Calculated properties

Task: estimate the DFT-r2SCAN result for Zn4Pt3Rh (P4/mmm, #123) (applied [100]–[001] shear of +3%).
Answer: mean distance to the nearest neighbour 2.577 Å, shortest distance from Zn to its first shell of neighbours 2.569 Å and longest distance from Zn to its first shell of neighbours 3.086 Å

Task: estimate the SCAN result for manganese aluminum germanide (MnAlGe) (Pnma, #62) (remark: doubtful: it includes the strain energy of another functional's geometry).
Answer: formation energy -0.1 eV/atom

Q: What does PET-OMat-S (machine-learned potential) give for PdZrGe (P-6m2, #187)?
A: The bulk modulus is 141 GPa.

Task: estimate the HISS result for InHg2CuTe4 (Cm, #8).
Answer: calculated band gap 0.8 eV

Q: What does DFT-r2SCAN give for RhMgRbCl6 (P312, #149)?
A: The calculated band gap is 2.3 eV.

Task: estimate the RS-DDH result for caesium tellurate (Cs2TeO4) (I4/mmm, #139).
Answer: calculated smallest direct gap 4.400 eV

Q: What does DFT-r2SCAN give for Na2MgI4 (I4/mmm)?
A: The calculated smallest direct gap is 3.048 eV.

Task: estimate the DFT-PBEsol result for ZrTi3Si2Ge2 (Pm).
Answer: phonon-limited resistivity at 300 K 20 μΩ cm

Task: estimate the LAK result for beta-elemental tin (I41/amd, #141) ((100) in-plane biaxial strain of +0.8%).
Answer: volume 30 Å³/atom
In the lab, unstrained Sn (I41/amd) shows a volume of 27.06 Å³/atom (298 K, diffraction).

Q: What does PET-OMAD-S+D3(BJ) (machine-learned potential) give for TiSiC2 (P63mc, #186)?
A: The elastic constant C44 is 49.72 GPa, the Poisson's ratio (Hill average) is 0.322, the longitudinal speed of sound in a polycrystal is 8.886 km/s, the transverse speed of sound in a polycrystal is 4.550 km/s and the elastic Debye temperature is 674.5 K.

Task: estimate the DFT-HSE06 result for GaInLa (P3m1, #156).
Answer: elastic Debye temperature 286.5 K

Task: estimate the AM05 result for RhPdAg4 (Pmmm).
Answer: density of states within about 0.2 eV of the Fermi level 0.559 states/eV per atom, spin polarisation near the Fermi level -26.10 % and largest spin moment on one atom 0.553 μB

Q: What does SevenNet-0 (machine-learned potential) give for Ge6S5Te (C2/m, #12) (remark: doubtful: it relaxed to a cell whose proportions differ from the given one's by over 8%)?
A: The formation energy is -0.2 eV/atom.

Q: What does PET-OMat-S+D3(BJ) (machine-learned potential) give for SnRbAs (P3m1, #156)?
A: The bulk modulus is 27 GPa.

Task: estimate the DFT-PBEsol result for IrRu3Sc2 (R-3m, #166) (fixed Sc2Fe3Ir cell).
Answer: mean distance to the nearest neighbour 2.580 Å and mean distance from the Ru site to its 6 nearest neighbours 2.454 Å

Task: estimate the DFT (LDA) result for Ge5SnS5Te (P3m1, #156) ((0001) in-plane biaxial strain of -2.4%).
Answer: energy relative to the unstrained cell 3.221 meV/atom and mean in-plane stress, positive in tension -1.065 GPa

Task: estimate the PET-OMat-S (machine-learned potential) result for V2TaHf3 (P4mm, #99).
Answer: volume 19 Å³/atom

Task: estimate the HSE06+D3(BJ) result for TiZrHfTe6 (P3m1, #156).
Answer: calculated band gap 0.0 eV

Task: estimate the CHGNet 0.3.0 (machine-learned potential) result for LaIr2P2 (I4/mmm) (at 6 GPa) (remark: doubtful: it relaxed to a cell whose proportions differ from the given one's by over 8%; without LO-TO splitting).
Answer: highest zone-center phonon frequency 343 cm-1

Task: estimate the DFT-PBEsol result for OsLaRa2O6 (Fm-3m, #225) (remark: not the ground state).
Answer: formation energy -2.4 eV/atom

Task: estimate the DFT-r2SCAN result for BTaO4 (F-43m, #216) (remark: without LO-TO splitting).
Answer: highest zone-center phonon frequency 1163 cm-1

Task: estimate the BLYP result for spinel magnesium orthogermanate (uniaxial strain ε = +1.5% along [001]) (remark: without LO-TO splitting).
Answer: highest zone-center phonon frequency 695 cm-1
Measurements on unstrained Mg2GeO4 (Fd-3m) find a highest zone-centre phonon of 777 cm⁻¹ (powder, Raman).

Q: What does DFT-PBEsol give for Pb4Se3Te (Imm2, #44) (remark: without LO-TO splitting)?
A: The highest zone-center phonon frequency is 130 cm-1.

Task: estimate the DFT-HSE06 result for Sc2Ni2Si (Immm) (-2.25% biaxial strain in the (001) plane, other dimensions held).
Answer: density of states within about 0.2 eV of the Fermi level 0.473 states/eV per atom, energy relative to the unstrained cell 17.55 meV/atom and mean in-plane stress, positive in tension -8.608 GPa